First-principles data

pyrite-type PtBi2 (space group Pa-3); SevenNet-l3i5 (machine-learned potential); volume: 26.5 Å³ per atom; vs experiment: volume = 25.08 Å³/atom (diffraction)
PtSn4 (space group Ccce, no. 68); MACE-MPA-0 (machine-learned potential); volume: 24.5 Å³ per atom; vs experiment: volume = 23.39 Å³/atom (diffraction)